{"formula": "wolframite-type ScTaO4", "sg": "P2/c", "case": "+1.5% uniaxial strain along [001]", "xc": "SevenNet-l3i5 (machine-learned potential)", "V/N [A^3/atom]": 12.1}
{"formula": "Zr3PtS8", "sg": "No. 166", "case": "-2% (11-20) biaxial strain", "xc": "r2SCAN", "remark": "doubtful", "average electron effective mass [m_0]": 0.44}
{"formula": "Li2AgF3", "sg": "C2/m", "xc": "HSE06@PBE", "computed direct gap Eg,dir [eV]": 4.110}
{"formula": "Bi4Ti3O12", "sg": "No. 12", "xc": "HSEsol", "computed direct gap Eg,dir [eV]": 3.803}
{"formula": "NbMo3S8", "sg": "No. 187", "xc": "rev-vdW-DF2", "computed bandgap energy [eV]": 0.00}
{"formula": "ordered SnSe0.5S1.5", "sg": "No. 166", "xc": "r2SCAN", "length of lattice vector a [angstrom]": 7.522, "c-axis length [angstrom]": 18.02, "mass density [g/cm³]": 4.654, "mean nearest-neighbor separation [angstrom]": 2.603}
{"formula": "Al3Ga4As7", "sg": "No. 160", "xc": "PBE", "computed direct gap Eg,dir [eV]": 0.600}
{"formula": "ordered GaTe0.5Se0.5", "sg": "No. 164", "xc": "HSE06", "computed direct gap Eg,dir [eV]": 1.147, "measured": "GaTe0.5Se0.5 (alloy, monoclinic, C2/m): band gap 1.8 eV (nanostructure, photoluminescence)"}
{"formula": "SrSnO2", "sg": "No. 11", "xc": "HSE06", "computed direct gap Eg,dir [eV]": 2.782}
{"formula": "ScHfFe4", "sg": "No. 216", "xc": "WC", "magnetic moment per atom [μ_B/atom]": 0.93}
{"formula": "epsilon-GaTe", "xc": "revPBE+D3", "V/N [A^3/atom]": 31.8, "measured": "GaTe (C2/m): volume 29.94 Å³/atom (diffraction)"}
{"formula": "InGaO3", "sg": "No. 148", "xc": "PBE0@PBE", "computed direct gap Eg,dir [eV]": 3.873, "measured": "InGaO3 (β-Ga2O3 type, C2/m): band gap 3.3 eV (approximate)"}
{"formula": "TiSn3O8", "sg": "No. 71", "case": "uniaxially strained by -4.5% along [100]", "xc": "r2SCAN", "lowest zone-center optical phonon frequency (negative if imaginary) [cm^-1]": 105.5}
{"formula": "Ni5AuZn6", "sg": "No. 47", "case": "+3% biaxial strain in (100), no Poisson relaxation", "xc": "PBEsol", "N(E) within ~0.4 eV of EF [states/eV per atom]": 0.389, "elastic strain energy [meV atom⁻¹]": 21.13, "half-trace of the in-plane stress tensor (compression negative) [GPa]": 8.954}
{"formula": "MoO3", "sg": "No. 63", "case": "at p = 4 GPa", "xc": "rev-vdW-DF2", "V/N [A^3/atom]": 11.7, "measured": "MoO3 (Pnma) at ambient pressure: volume 12.68 Å³/atom (diffraction)"}
{"formula": "CsPbBr2I", "sg": "No. 38", "case": "uniaxially strained by +3% along [100]", "xc": "PBEsol", "length of lattice vector a [angstrom]": 6.263, "cell parameter along the b axis [angstrom]": 11.68, "c-axis length [angstrom]": 12.19, "mass density [g/cm³]": 4.670, "mean nearest-neighbor separation [angstrom]": 3.140, "shortest I–neighbor distance in the first coordination shell [angstrom]": 3.118}